DFT (LDA) predicts that rhombohedral Cr2Te3 (dichromium tritelluride) in R-3, no. 148 has a magnetic moment of 1.19 μB per atom. As measured, CrTe1.5 (alloy, P-31c) has a saturation moment per atom of 0.72 μB (5 K, magnetisation isotherm).
Tersoff (force field) gives Ge3Si7 in R3m a lowest optical phonon at the zone centre (negative if imaginary) of 74.89 cm⁻¹.
DFT-r2SCAN predicts that L10 CoNi has a density of states within about 0.2 eV of the Fermi level of 0.693 states/eV per atom, a mean Fermi velocity of 4.567 10⁵ m/s, a spin polarisation near the Fermi level of -63.63 % and a largest spin moment on one atom of 1.937 μB. Experimentally, CoNi (alloy, Fm-3m) has an ordered moment of 1.8 μB (for Co, neutron diffuse scattering).
PET-OMat-S (machine-learned potential) predicts that orthorhombic MnFe2Ni3 in Pmma, no. 51 (under uniaxial strain of +0.75% in the [001] direction) has a volume of 11.3 Å³ per atom.